PBEsol run on MoNb₂SiGe₅ (C2) finished: volume = 15.3 Å³/atom
HSE06 run on wurtzite InAs (P63mc), +4.5% shear strain between [0001] and [1-100] finished: calculated band gap = 0.38 eV; vs lab value: InAs (wurtzite, P63mc): band gap = 0.44 eV (nanostructure, 300 K, polarized photocurrent spectroscopy)
r²SCAN+D3(BJ) run on ordered VPtS₃Te₀.₅Se₀.₅ (P1), spins alternating (001) planes finished: volume = 19.7 Å³/atom
HSE06 run on In₈O₈Te₃S (P4/mmm), on the lattice of Bi8O8Te3S finished: density of states within about 0.4 eV of the Fermi level = 0.167 states/eV per atom
PBEsol run on NbVSr₂O₆ (C2/m), spins ferromagnetic finished: volume = 12.0 Å³/atom
r²SCAN run on potassium tetrachloroplumbate(II) (C2/m) finished: mean electron effective mass = 0.79 m_e
PBEsol run on CsCl-type RhIn (Pm-3m) finished: density of states within about 0.2 eV of the Fermi level = 0.611 states/eV per atom, mean Fermi velocity = 3.790 10⁵ m/s
TASK run on silver aluminum selenide (P4̄m2) finished: calculated smallest direct gap = 2.350 eV; vs lab value: AgAlSe2 (I-42d): band gap = 2.7 eV (powder, diffuse reflectance)
MACE-MPA-0 (machine-learned potential) run on Cu2CdSiSe3Te (Cm) finished: lowest optical phonon at the zone centre (negative if imaginary) = 45.10 cm⁻¹
PBEsol run on NaB₆C (Amm2), +1% biaxial strain in the (001) plane finished: mean electron effective mass = 0.35 m_e
r²SCAN+rVV10 run on carbonyl sulfide (R3m) finished: mean electron effective mass = 1.54 m_e
PBEsol run on chalcopyrite magnesium silicon arsenide, +0.75% shear strain between [100] and [001] finished: median energy of the optical transitions = 3.859 eV, energy relative to the unstrained cell = 0.168 meV/atom, shear stress = 0.307 GPa
PBEsol run on Cd2Be3S3Se2 (Imm2) finished: formation energy = -0.74 eV/atom
r²SCAN run on Cu₃Ta₂ (I4/mmm) finished: density of states within about 0.2 eV of the Fermi level = 0.789 states/eV per atom
PET-OMat-S (machine-learned potential) run on Sn₄CuPd (P4/mmm), -0.75% uniaxial strain along [001] finished: volume = 23.1 Å³/atom
r²SCAN run on ZrCu4Mg (F-43m) finished: density of states within about 0.2 eV of the Fermi level = 0.404 states/eV per atom, shear modulus (Hill average) = 61.10 GPa, Young's modulus (Hill average) = 158.1 GPa, elastic constant C11 = 190.3 GPa, elastic constant C12 = 96.63 GPa, elastic constant C44 = 73.00 GPa
HSE06 run on Pd₈Mo (I4/mmm), +1.5% biaxial strain in the (001) plane finished: energy relative to the unstrained cell = 4.059 meV/atom, mean in-plane stress, positive in tension = 2.610 GPa
r²SCAN run on Pd6AuCu (P4/mmm), -2.4% uniaxial strain along [001] (remark: doubtful) finished: density of states within about 0.2 eV of the Fermi level = 0.965 states/eV per atom
HSE06 run on BaAg2AlSe4 (I-42m) finished: formation energy = -0.97 eV/atom
LDA run on Fe₃ZnS₄ (P4̄3m) (remark: not the ground state; doubtful) finished: formation energy = -0.35 eV/atom
r²SCAN run on Cu2NiAl3 (P4/mmm) finished: density of states within about 0.2 eV of the Fermi level = 0.193 states/eV per atom
MACE-MPA-0 (machine-learned potential) run on ordered Mo₀.₂₅W₀.₇₅Te₂ (Cm) (remark: doubtful: it includes the strain energy of another functional's geometry) finished: energy relative to the Pm order = -0.088 meV/atom
PBEsol+DMFT run on CrPt3Se8 (C2/m) finished: calculated band gap = 0.00 eV
r²SCAN run on silicon monotelluride (P6₃mc) (remark: doubtful: it includes the strain energy of another functional's geometry) finished: energy relative to the Cmc21 structure = 508.3 meV/atom